DFT results

r2SCAN run on Mn2O4Sr [I41/a] finished: density = 4.98 g/cm³, energy above the convex hull of competing phases = 20 meV/atom, cohesive energy (E_coh) = 5.23 eV atom⁻¹
r2SCAN+U run on CoO6Se2Zn [P21/c] (remark: the magnetic order is undecided) finished: μ_0M_s = 0.31 T, min(E_non-FM) − E_FM = 0.0 meV per magnetic atom
r2SCAN run on IK [P63/mmc] finished: atomic volume = 55.6 Å³ per atom [experiment: IK (Fm-3m): volume = 44.09 Å³/atom (diffraction)]
r2SCAN run on CdCu4Zr3 [P4/mmm] finished: atomic volume = 16.8 Å³ per atom